Computed values

compound	space group	system	method	remark	result	experimental value
Sc₂As	No. 189	-	LAK	-	ΔEf -0.95 eV per atom	-
NaNbS3	R-3	-	SOGGA11	-	lowest q = 0 optical phonon frequency ν_opt (minus sign if imaginary) 68.25 cm^-1; ⟨ε∞⟩ 7.346; long-wavelength refractive index n∞ averaged over polarisation directions 2.710	-
Sr₄CoAu	No. 123	-	HSEsol	doubtful	spin polarization near EF -6.21 %	-
Mg₃TaN₃	No. 63	-	GGA-PBEsol	without LO-TO splitting	highest-frequency Γ mode without LO–TO splitting 847 cm^-1	-
Ag₂CdSnS₂Se₂	No. 42	-	HSE	-	calculated lowest direct bandgap 0.971 eV	-
Mg₂Sc₂Zr	No. 139	-	r²SCAN	-	phonon-limited basal-plane resistivity at 300 K 28.03 μΩ-cm; ρph(300 K) along c 97.67 μΩ-cm; λ 0.441; electron mean free path at 300 K 6.306 nm	-
V₃Al	No. 223	-	GGA-PBEsol	-	V/N 13.4 A^3/atom	-
TiMnCoSn	No. 216	biaxial ε∥ = -1.5%, (001) plane	r²SCAN	-	lowest q = 0 optical phonon frequency ν_opt (minus sign if imaginary) 225.8 cm^-1	-
SrCa₂Zn	No. 123	-	GGA-PBEsol	-	bulk elastic modulus 22 GPa	-
Ta₄TeSe₇	No. 156	-	r2SCAN+D3(BJ)	-	ΔEf -0.84 eV per atom	-
RbBe2BO3F2	R32	-	HSE	-	calculated lowest direct bandgap 7.744 eV	optical gap 8.18 eV (UV absorption edge)
K₄OBrI	No. 107	-	r²SCAN	-	ΔEf -1.65 eV per atom	-
Cd₂Zn₃S₂Te₃	No. 160	-	GGA-PBEsol	-	ΔEf -0.46 eV per atom	-
barium metaniobate	No. 12	-	HSE	-	calculated lowest direct bandgap 5.215 eV	BaNb2O6 (C2221): band gap 3.77 eV (powder, diffuse reflectance)
NbO	Pm-3m	at 5 GPa	BEEF-vdW	-	near-Fermi-level density of states (DOS, window half-width ≈ 0.2 eV) 0.385 states/eV per atom	-
aluminum antimonide	-	+1.5% shear deformation between [110] and [001]	evGW0@r2SCAN	-	calculated bandgap 1.91 eV	unstrained AlSb (F-43m): band gap 1.68 eV (27 K)
scandium aluminate	No. 148	-	SCAN	-	average electron effective mass 2.60 m_0	-
KH₃N₃C₃O₃Cl	No. 160	-	GGA-PBEsol	doubtful: it relaxed to a cell whose proportions differ from the given one's by over 8%	lowest q = 0 optical phonon frequency ν_opt (minus sign if imaginary) 36.61 cm^-1; ⟨ε∞⟩ 2.180; long-wavelength refractive index n∞ averaged over polarisation directions 1.476; birefringence Δn (ne − no) -0.222	-
YScInN₃	No. 44	-	r²SCAN	-	lowest q = 0 optical phonon frequency ν_opt (minus sign if imaginary) 123.5 cm^-1; κl,avg (300 K) 8.753 W/m·K; average lattice thermal conductivity of the isotopically pure crystal at 300 K 8.756 W/m·K	-
Cs3Bi2Br9	P-3m1	+1.5% biaxial strain in the (0001) plane	HSE	-	calculated bandgap 3.30 eV	Cs3Bi2Br9 (P-3m1): band gap 2.56 eV (undoped)
ScAgO₂	No. 194	-	r²SCAN	-	lowest q = 0 optical phonon frequency ν_opt (minus sign if imaginary) 27.96 cm^-1; κl,avg (300 K) 25.61 W/m·K; in-plane (⊥ c) lattice thermal conductivity at 300 K 21.36 W/m·K; c-axis component of the lattice thermal conductivity tensor at 300 K 34.09 W/m·K; average lattice thermal conductivity of the isotopically pure crystal at 300 K 25.73 W/m·K	-
ε-tantalum nitride	No. 189	-	WC	-	V/N 11.3 A^3/atom	volume 11.34 Å³/atom (diffraction)
MgGa₂Se₃Te	No. 1	-	LDA	-	ΔEf -0.67 eV per atom	-
AgZnGaS₃	No. 8	-	HSE	-	lattice constant a 12.99 Å; unit cell dimension b 3.820 Å; c-axis length 5.688 Å; ρ 4.433 g/cm3; mean nearest-neighbour (NN) spacing 2.325 Å; lattice parameter β (conventional cell) 115.9 deg	-